Simulation summary

Task: estimate the PET-OMat-S (machine-learned potential) result for Ni3Cd3S4 (Pm).
Answer: ΔEf -0.3 eV per atom

Task: estimate the SevenNet-l3i5 (machine-learned potential) result for WHfN2 (P-3m1).
Answer: ΔEf -0.8 eV per atom

Q: What does r2SCAN meta-GGA give for Ga3Ta (I4/mmm) (under 9 GPa pressure)?
A: The volume is 15 A^3/atom.
When Ga3Ta (I4/mmm) at ambient pressure is measured, the volume is 16.05 Å³/atom (diffraction).

Q: What does DFT-LDA give for Li2SiO3 (lithium metasilicate) (Cmc2_1) (-1.6% (100) biaxial strain)?
A: The lowest zone-center optical phonon frequency (negative if imaginary) is 212.2 cm^-1, the mean clamped-ion dielectric constant is 2.757 and the mean long-wavelength refractive index is 1.661.
In experiments on unstrained Li2SiO3 (Cmc21), the refractive index is 1.584 (at 589 nm, least principal value).